Within r2SCAN+U, CoSn(BO3)2 in R-3 is found to have an E_f of -2.2 eV atom⁻¹.

Ga2Nd2Te (01-18) in R-3m, no. 166 was studied in DFT-r2SCAN, where its E_surf equals 0.9 J/m^2.

Zr4AlGe7 in I-4m2 was studied in DFT-r2SCAN, where its cell volume per atom equals 18 A^3/atom.

Mo7W (12-32) in R-3m, no. 166 was studied in DFT-r2SCAN, where its WF equals 4.0 eV.

Lu3Cu3Ga8 in Immm was studied in DFT-r2SCAN, where its bulk elastic modulus equals 98 GPa.

Within RPBE, 211 MAX phase AlHf2C (0001) (remark: on the Hf side of (0001), next to Hf) is found to have a RPBE activation energy for CH4 dissociation from the gas phase of 0.865 eV, a RPBE transition-state energy for CH4 dissociation of 0.87 eV and a dissociative chemisorption energy of CH4 with fragments on neighbouring sites at the RPBE level of -1.77 eV.

Al4Na3KTe6 in C2/m, no. 12 was studied in r2SCAN+rVV10, where its modulus of elasticity in shear equals 15 GPa and its Young's modulus equals 38 GPa.

Within r2SCAN+D4, GeSb2Se4 in R3m, no. 160 is found to have a barrier height for layer gliding of 2.38 meV/Å² and an interlayer slip barrier (harder-to-shear interface if there are two) of 2.38 meV/Å².

Within r2SCAN+U, K2Cu3Ge5O14 in P-1 is found to have a largest local moment of 0.71 μ_B, a μ0M of 0.00 T and an energy of the lowest non-ferromagnetic order relative to the ferromagnetic state of -2 meV per magnetic atom.

Ag8SnAs7Se16 in P-1 was studied in r2SCANh, where its ρ equals 6.34 g/cc and its signed distance to the hull of all other phases (positive above) equals 82 meV/atom.

Hf4N5 (0 0 1) in I4/m, no. 87 was studied in PET-MAD, on structures that it relaxed and DFT didn't (remark: on (001), O next to Hf, H to Hf and N), where its dissociation barrier of adsorbed H2O (MLIP, on MLIP-relaxed structures) equals 0.10 eV and its transition-state energy ETS for dissociative adsorption of H2O (ML force field for both relaxation and energies) equals -0.83 eV.

Within DFT-r2SCAN, InNi2Y2 in Cmmm, no. 65 is found to have an E_f of -0.5 eV atom⁻¹.

Be15Ni8Hf6 in Fm-3m, no. 225 was studied in DFT-r2SCAN, where its magnetization M equals 0.0 μB/atom.

WO2Cl2 in Pmc21, no. 26 was studied in r2SCAN+D4, where its ρ equals 4.01 g/cc and its signed distance to the hull of all other phases (positive above) equals 14 meV/atom. Experiment gives WO2Cl2 (phase not stated) a density of 4.67 g/cm³.

Within r2SCAN+rVV10, Bi4Se3S3 in Pmc21, no. 26 is found to have a ρ of 7.30 g/cc, a signed distance to the hull of all other phases (positive above) of 11 meV/atom and an E_coh per atom of 3.19 eV atom⁻¹.

Within DFT-r2SCAN, VSrKO4 in P212121, no. 19 (no spin) is found to have a cell volume per atom of 15 A^3/atom. Experimentally, VSrKO4 (P212121) has a volume of 15.72 Å³/atom (diffraction).

Within DFT-r2SCAN, Rh3ZrMg2 in P-3m1, no. 164 is found to have a bulk elastic modulus of 148 GPa.

In2Ni2Sc (11-20) in P-3m1, no. 164 (no spin) was studied in DFT-r2SCAN, where its E_surf equals 1.3 J/m^2.

Re2Hf (11-21) in P63/mmc, no. 194 was studied in DFT-r2SCAN, where its E_surf equals 3.3 J/m^2.

Be7ZnCd8O16 in I-4, no. 82 was studied in r2SCANh, where its magnetization M equals 0.0 μB/atom.

Within DFT-r2SCAN, the (110) surface of ZrPd2 in I4/mmm is found to have an E_surf of 1.5 J/m^2.

Within r2SCAN+rVV10, Tl3S4 in R-3m, no. 166 is found to have a cell volume per atom of 23 A^3/atom.

Within r2SCAN, against HSE06's band edges, Sn on Se's site in MgZnSeS in P3m1 is found to have an EC − ED of 1.66 eV and an ionization energy of the deepest defect level, measured from the nearer band edge of 1.43 eV.

Within DFT-r2SCAN, Ni9MgLu2 (11-23) in R3m, no. 160 is found to have an E_surf of 2.1 J/m^2.

Within r2SCAN+rVV10, Zr3N2 in R-3c, no. 167 is found to have a calculated band gap of 0.0 eV.

The neutral silver vacancy (VAg) in GaZn2AgSe4 in I-42m, no. 121 (Ag-rich) was studied in DFT-r2SCAN, where its defect formation energy equals 0.9 eV.

Within r2SCAN+U+rVV10, CrIn3O6 in R-3, no. 148 (remark: the magnetic order is undecided) is found to have a largest local moment of 2.47 μ_B, a μ0M of 0.00 T and an energy of the lowest non-ferromagnetic order relative to the ferromagnetic state of -2 meV per magnetic atom.

Within DFT-r2SCAN, delta-SnAu (11-22) in P63/mmc, no. 194 is found to have an E_surf of 0.7 J/m^2.

Sn16O31Se in Fmm2, no. 42 was studied in r2SCANh, where its magnetization M equals 0.0 μB/atom.

Within r2SCAN+rVV10, Eu2MgZn in P4/mmm is found to have an elongation of the equilibrium crystal shape of 1, a Wulff shape flatness of 1.07, a proportion of the equilibrium particle surface occupied by the dominant facet type of 29 %, a mean specific surface energy of the Wulff polyhedron of 0.875 J/m^2, an E_form (5 nm NP) of -0.012 eV atom⁻¹ and an equilibrium morphology sphericity of 0.96.

Within r2SCAN+rVV10, Ge5Te4Se in I4/mmm, no. 139 is found to have a modulus of elasticity in shear of 45 GPa and a Young's modulus of 106 GPa.

InMn3C (1 0 0) in Pm-3m, no. 221 was studied in DFT-r2SCAN, where its ΔE_ads of undissociated CH4 at the r²SCAN level equals -0.06 eV.